{"formula": "Ti3Te", "sg": "I-4", "xc": "DFT (r2SCAN)", "bulk elastic modulus [GPa]": 117}
{"formula": "Mg14ZnVO16", "sg": "Pmmm", "xc": "r2SCAN+U", "bulk elastic modulus [GPa]": 170}
{"formula": "Y3IrPt2In2Sn", "sg": "Amm2", "xc": "DFT (r2SCAN)", "bulk elastic modulus [GPa]": 115}
{"formula": "NiAu2Zn", "sg": "P4/mmm", "xc": "DFT (r2SCAN)", "bulk elastic modulus [GPa]": 162}
{"formula": "HoMoB4", "sg": "Pbam", "xc": "DFT (r2SCAN)", "bulk elastic modulus [GPa]": 225}
{"formula": "CuGaAlO4", "sg": "P4_122", "xc": "DFT (r2SCAN)", "bulk elastic modulus [GPa]": 207}
{"formula": "C24H20Cd2Cl2N12O2", "sg": "P-1", "xc": "r2SCAN+rVV10", "bulk elastic modulus [GPa]": 11}
{"formula": "ZnInF4", "sg": "P1", "xc": "DFT (r2SCAN)", "bulk elastic modulus [GPa]": 83}
{"formula": "GdPdSb2", "sg": "P4/nmm", "xc": "DFT (r2SCAN)", "bulk elastic modulus [GPa]": 72}
{"formula": "Ca2Rh3Au", "sg": "R-3m", "xc": "DFT (r2SCAN)", "bulk elastic modulus [GPa]": 122}
{"formula": "Nb3S4", "sg": "P-3m1", "xc": "r2SCAN+rVV10", "bulk elastic modulus [GPa]": 78}
{"formula": "Hf2Fe3Al", "sg": "P6_3/mmc", "xc": "DFT (r2SCAN)", "bulk elastic modulus [GPa]": 144}
{"formula": "monazite-type bismuth orthophosphate", "xc": "DFT (r2SCAN)", "bulk elastic modulus [GPa]": 108, "lab value": "bulk modulus 101 GPa (monazite-type monoclinic (phase II), 300 K, high-pressure powder XRD)"}
{"formula": "LaPt2Si2", "sg": "P4/nmm", "xc": "DFT (r2SCAN)", "bulk elastic modulus [GPa]": 152}
{"formula": "Ru2ZrSi", "sg": "Fm-3m", "xc": "DFT (r2SCAN)", "bulk elastic modulus [GPa]": 236}
{"formula": "Ba2AsF7", "sg": "C2/c", "xc": "DFT (r2SCAN)", "bulk elastic modulus [GPa]": 19}
{"formula": "Ba4Pd3", "sg": "R-3m", "xc": "DFT (r2SCAN)", "bulk elastic modulus [GPa]": 29}
{"formula": "IrCuGa3", "sg": "C2/m", "xc": "DFT (r2SCAN)", "bulk elastic modulus [GPa]": 131}
{"formula": "RuPS", "sg": "P2_1/c", "xc": "DFT (r2SCAN)", "bulk elastic modulus [GPa]": 185}
{"formula": "Ga3Al7", "sg": "C2/m", "xc": "DFT (r2SCAN)", "bulk elastic modulus [GPa]": 82}
{"formula": "Zr3Ir2PdZnIn2", "sg": "Amm2", "xc": "DFT (r2SCAN)", "bulk elastic modulus [GPa]": 147}
{"formula": "LaCoC2", "sg": "P4_1", "xc": "DFT (r2SCAN)", "bulk elastic modulus [GPa]": 157}
{"formula": "Ca6Bi3O2", "sg": "I4/mmm", "xc": "r2SCAN+rVV10", "bulk elastic modulus [GPa]": 50}
{"formula": "Mg3MoN3", "sg": "Cmcm", "xc": "DFT (r2SCAN)", "bulk elastic modulus [GPa]": 76}
{"formula": "Ti2Ge", "sg": "P4/nmm", "xc": "DFT (r2SCAN)", "bulk elastic modulus [GPa]": 130}
{"formula": "CaYZnAl", "sg": "F-43m", "xc": "DFT (r2SCAN)", "bulk elastic modulus [GPa]": 52}
{"formula": "ZrNbGe", "sg": "I4/mmm", "xc": "DFT (r2SCAN)", "bulk elastic modulus [GPa]": 152}
{"formula": "Ni12Ga3As", "sg": "P4/mmm", "xc": "DFT (r2SCAN)", "bulk elastic modulus [GPa]": 204}
{"formula": "Ni7Pt2Cu", "sg": "P-1", "xc": "DFT (r2SCAN)", "bulk elastic modulus [GPa]": 201}
{"formula": "Sc2CuSi3", "sg": "Fmmm", "xc": "DFT (r2SCAN)", "bulk elastic modulus [GPa]": 112}
{"formula": "Cu2HfSe3", "sg": "C2/m", "xc": "DFT (r2SCAN)", "bulk elastic modulus [GPa]": 54}
{"formula": "La6Bi2ON", "sg": "Fm-3m", "xc": "r2SCAN+rVV10", "bulk elastic modulus [GPa]": 77}